Calculated properties

DFT (LDA) run on (100) GaAl surface (C2/m), film thickness 4.7 Å finished: WF = 4.44 eV
rVV10 run on RuCuAl4 (R-3m), neutral Ru vacancy, 24-atom cell, from the pure elements (remark: doubtful: it includes the strain energy of another functional's geometry) finished: formation energy = 1.54 eV
DFT-r2SCAN run on CdZn6O7 (C2/m), neutral vacant Zn site (VZn) (site 2 of 3), 42-atom supercell finished: net spin magnetic moment per cell = 1.946 μB, maximum local spin moment = 0.133 μB
vdW-DF-C09 run on MnGeO3 ilmenite, substitutional Au on the Mn site (AuMn), 1 in every 8 substituted finished: net spin magnetic moment per cell = 4.055 μB, maximum local spin moment = 4.476 μB
MACE-MPA-0 (machine-learned potential) run on LiMnVO4 (Cmcm) (remark: not the ground state) finished: average volume per atom = 12.0 Å³ per atom [measured: volume = 11.45 Å³/atom (297 K, diffraction)]
PBE0 run on HfTiO4 (P21212), Ta substituting for Hf, 1 in 4 finished: theoretical HOMO-LUMO energy gap ΔEHL = 0.000 eV
DFT (LDA) run on Ag2PdSn (Pmmn) finished: D(E) averaged from about 0.2 eV below to about 0.2 eV above EF = 0.365 states/eV per atom
DFT-PBE run on HfZr3Sn4S8Se8, two-dimensional crystal finished: D(E) averaged from about 0.4 eV below to about 0.4 eV above EF = 0.138 states/eV per atom, E_mix (reference: HfSnS2Se2 and ZrSnS2Se2 sheets of the same type) = -0.135 meV per atom